{"compound": "Li3AlAs2Mo2O14", "space_group": "P-1", "method": "PBE", "calculated smallest direct gap [eV]": 2.825}
{"compound": "MoSnTe4", "space_group": "P3m1", "method": "rev-vdW-DF2", "lowest optical phonon at the zone centre (negative if imaginary) [cm⁻¹]": 17.28}
{"compound": "TaVS5", "space_group": "Pm", "system": "at 5 GPa", "method": "PBE", "density of states within about 0.2 eV of the Fermi level [states/eV per atom]": 0.397}
{"compound": "Mg₃ZnO₄", "space_group": "R-3m, no. 166", "method": "revTPSS", "remark": "doubtful: it includes the strain energy of another functional's geometry", "energy relative to the P3m1 structure [meV/atom]": -104.5}
{"compound": "ScMnC₂", "space_group": "R-3m, no. 166", "method": "PBEsol", "calculated band gap [eV]": 0.00}
{"compound": "MgAl₂SiO₆", "space_group": "P-3m1, no. 164", "system": "-3% biaxial strain in the (0001) plane", "method": "GW (G0W0@PBEsol)", "calculated band gap [eV]": 5.06}
{"compound": "ilmenite NaSbO3", "space_group": "R-3", "system": "+1% biaxial strain in the (0001) plane, other dimensions held", "method": "LDA", "remark": "doubtful", "hole mass (harmonic mean over directions) [m_e]": 4.359}
{"compound": "AgPt₃Au₂", "space_group": "C2, no. 5", "system": "+0.8% biaxial strain in the (001) plane", "method": "r2SCAN", "volume [Å³ per atom]": 16.4}
{"compound": "wurtzite cadmium telluride", "method": "PBE", "lattice constant a [Å]": 4.675, "lattice constant c [Å]": 7.666, "density [g/cm³]": 5.493, "mean distance to the nearest neighbour [Å]": 2.866, "shortest distance from Te to its first shell of neighbours [Å]": 2.866, "longest distance from Te to its first shell of neighbours [Å]": 2.871, "measured": "a = 4.57, c = 7.47 Å (hexagonal), density 5.9 g/cm³ (wurtzite, 300 K)"}
{"compound": "CoS₂O₅", "space_group": "C2/c, no. 15", "method": "PBE+U", "lattice constant a [Å]": 7.658, "lattice constant b [Å]": 10.37, "lattice constant c [Å]": 6.091, "β of the conventional cell [°]": 117.7}
{"compound": "Sr₂HfNbO₆", "space_group": "P4/mmm, no. 123", "method": "SevenNet-l3i5 (machine-learned potential)", "bulk modulus [GPa]": 165}
{"compound": "Sr₂RuSnO₆", "space_group": "P4/mmm, no. 123", "method": "LDA", "density of states within about 0.2 eV of the Fermi level [states/eV per atom]": 0.399}
{"compound": "sodium bismuth sulfide (NaBiS₂)", "space_group": "R-3m, no. 166", "system": "-1.6% biaxial strain in the (0001) plane", "method": "HSE06@PBE", "calculated smallest direct gap [eV]": 2.341, "measured": "NaBiS2 (alloy, Fm-3m): band gap 1.4 eV (nanostructure, optical absorption)"}
{"compound": "TiMoAl₄", "space_group": "Amm2, no. 38", "method": "r2SCAN", "remark": "doubtful: it includes the strain energy of another functional's geometry", "formation energy [eV per atom]": -0.34}
{"compound": "Cu₃VSe₂S₂", "space_group": "Cmm2, no. 35", "method": "r2SCAN", "volume [Å³ per atom]": 20.6}
{"compound": "ZnPtF₆", "space_group": "R-3, no. 148", "system": "on the lattice of NiPtF6", "method": "PBE", "mean distance to the nearest neighbour [Å]": 1.973, "mean distance from the Zn site to its 6 nearest neighbours [Å]": 2.044}
{"compound": "zinc-blende zirconium carbide", "space_group": "F-43m, no. 216", "method": "PBEsol", "bulk modulus [GPa]": 154, "measured": "ZrC (Fm-3m): bulk modulus 206 GPa (298 K)"}
{"compound": "InSbSeTe₂", "space_group": "Imm2, no. 44", "system": "-1.2% biaxial strain in the (001) plane", "method": "PBEsol", "density of states within about 0.2 eV of the Fermi level [states/eV per atom]": 0.420, "energy relative to the unstrained cell [meV/atom]": 2.386, "mean in-plane stress, positive in tension [GPa]": -1.126}
{"compound": "La2AgInSb4", "space_group": "P-4m2", "method": "PET-MAD-S 1.6 (machine-learned potential)", "elastic constant C11 [GPa]": 81.30, "elastic constant C12 [GPa]": 40.85, "elastic constant C13 [GPa]": 36.91, "elastic constant C33 [GPa]": 66.92, "elastic constant C44 [GPa]": -42.92}
{"compound": "LuAlP2", "space_group": "P3m1", "method": "PBEsol", "static dielectric constant": 11.5}
{"compound": "rock-salt tin monosulfide", "method": "SCAN", "bulk modulus [GPa]": 59, "measured": "SnS (alpha): bulk modulus 36.6 GPa"}
{"compound": "B2 CaTl", "system": "+2.25% shear strain between [001] and [110]", "method": "LDA", "remark": "without LO-TO splitting", "highest zone-center phonon frequency [cm⁻¹]": 147}
{"compound": "CuAlTe2", "space_group": "I-42d", "system": "-2.4% uniaxial strain along [110]", "method": "PBE", "lowest optical phonon at the zone centre (negative if imaginary) [cm⁻¹]": 56.74}
{"compound": "NbV₂WSi₈", "space_group": "Pmmm, no. 47", "method": "LDA", "calculated band gap [eV]": 0.00}